cuprite red copper oxide, +4.5% [110] uniaxial strain, lateral dimensions fixed by rigid-ion Morse (force field) -> softest optical mode frequency at q = 0 (negative if unstable) 50.35 1/cm
KPbIClBr (space group Pmmm) by PET-MAD-S 1.6 (machine-learned potential) -> B_0 20 GPa
BaPt5 (space group No. 191), biaxially strained by -1.5% in the (0001) plane by DFT (PBE) -> average DOS within approximately ±0.2 eV of the Fermi level 0.646 states/eV per atom, energy relative to the unstrained structure 6.445 meV/atom, average in-plane normal stress (+ tensile, − compressive) -3.454 GPa
Bi3Se4 (space group R-3m), +0.8% uniaxial strain along [1-100] by r2SCAN+rVV10 (remark: doubtful) -> energy relative to the unstrained structure -0.023 meV/atom
AlInTe2 (space group No. 166) by SevenNet-l3i5 (machine-learned potential) -> E_f -0.30 eV/atom
CdMgMnO3 (space group No. 156), in the MgCdZnO3 lattice by DFT (PBEsol) -> net spin moment 0.81 Bohr magnetons per atom
Mo2TaW (space group No. 10) by RPBE -> E_f -0.09 eV/atom
gallium orthotantalate (space group No. 5) by DFT-LDA -> atomic volume 15.3 Å3/atom
As2Nb3P2Ta (space group No. 8) by PW91 (remark: doubtful: it includes the strain energy of another functional's geometry) -> E_f -0.81 eV/atom
defect chalcopyrite HgGa2Te4 (space group I-4) by MACE-MPA-0+D3(BJ) (machine-learned potential) -> atomic volume 31.7 Å3/atom
BiCsO2 (space group No. 15) by r2SCAN meta-GGA -> theoretical minimum direct band gap 2.713 eV
GeSiSn3 (space group No. 160), -3% biaxial (0001) strain at constant perpendicular cell length by DFT (PBE) (remark: doubtful) -> energy relative to the unstrained structure 21.37 meV/atom
AlGaP2 (space group P3m1), -1% biaxial strain in the (0001) plane by DFT (PBE) -> m_h* (harmonic average over directions) 0.316 m₀, energy relative to the unstrained structure 2.858 meV/atom, average in-plane normal stress (+ tensile, − compressive) -1.930 GPa
BaSrRu2O6 (space group Amm2), +1.5% uniaxial strain along [100] by DFT (PBE) -> atomic volume 13.0 Å3/atom
BInN2 (space group No. 156), in the GaBN2 lattice by r2SCAN meta-GGA -> average nearest-neighbor distance 1.611 angstrom, average of the 4 shortest interatomic distances from the In site 1.954 angstrom
Ti2WAl5 (space group Pmm2) by PET-OMAD-S (machine-learned potential) -> G_Hill 72.24 GPa, polycrystalline Young's modulus (Hill) 181.2 GPa
In2MnO4 (space group No. 227), biaxially strained by -0.75% in the (001) plane by HSE06 hybrid DFT -> theoretical band gap E_g 2.12 eV
CaCdZnS3 (space group P3m1), +2% biaxial strain in the (0001) plane, other dimensions held by DFT (PBE) -> average nearest-neighbor distance 2.512 angstrom, shortest center-to-vertex distance in the Cd coordination polyhedron 2.576 angstrom, maximum first-shell Cd–neighbour separation r_max 2.588 angstrom
MgTe2Zn (space group No. 160) by SevenNet-l3i5 (machine-learned potential) -> softest optical mode frequency at q = 0 (negative if unstable) 39.25 1/cm
Pb8S3Se5 (space group No. 12) by DFT (PBE) -> E_f -0.55 eV/atom
SnReSe4 (space group P2/m) by DFT (PBEsol) -> net spin moment 0.12 Bohr magnetons per atom
Al5Co3Cu4 (space group No. 35) by DFT (PBEsol) -> theoretical band gap E_g 0.00 eV
NbO4Ti (space group No. 119) by DFT (PBEsol) -> D(E_F) 0.583 states/eV per atom, spin polarization near the Fermi level 65.85 %, max. atomic spin moment m_s 0.401 μ_B
Fe4HfY (space group No. 216) by DFT (PBEsol) -> a-axis length 7.027 angstrom, mass density 9.393 g/cm3, average nearest-neighbor distance 2.620 angstrom
KBBF (KBe2BO3F2) (space group R32), -0.75% biaxial strain in the (0001) plane by PBE0@PBE -> theoretical minimum direct band gap 8.522 eV; vs experimental value: unstrained KBe2BO3F2 (R32): optical gap = 8.43 eV (UV absorption edge)
awaruite (FeNi3) by DFT-LDA -> average DOS within approximately ±0.2 eV of the Fermi level 0.772 states/eV per atom, spin polarization near the Fermi level -58.43 %, max. atomic spin moment m_s 2.718 μ_B; vs experimental value: ordered moment = 2.99 μB (Cu3Au type, for Fe, ordered state)
I6Pb2Sn (space group No. 164), biaxially strained by +3% in the (0001) plane by rVV10 (remark: without LO-TO splitting) -> maximum zone-center phonon frequency (no LO-TO splitting) 127 1/cm
AgPdGa6 (space group P4/mmm) by MACE-MPA-0 (machine-learned potential) -> atomic volume 18.9 Å3/atom
GdRh6Si4 (space group No. 187) by PBE+U -> a-axis length 7.034 angstrom, unit-cell edge length c 3.784 angstrom
AuCdSb3 (space group No. 107) by rVV10 -> mass density 8.086 g/cm3, average nearest-neighbor distance 2.900 angstrom, a-axis length 4.058 angstrom, unit-cell edge length c 16.82 angstrom, average of the 10 shortest interatomic distances from the Au site 3.164 angstrom
Ag7NaO4 (space group No. 166) by DFT (PBE) (remark: doubtful: it includes the strain energy of another functional's geometry) -> E_f -0.23 eV/atom
NbO5V (space group No. 9), +3% uniaxial strain parallel to [001] by DFT (PBE) -> energy relative to the unstrained structure 3.040 meV/atom, uniaxial stress (+ tensile, − compressive) 2.938 GPa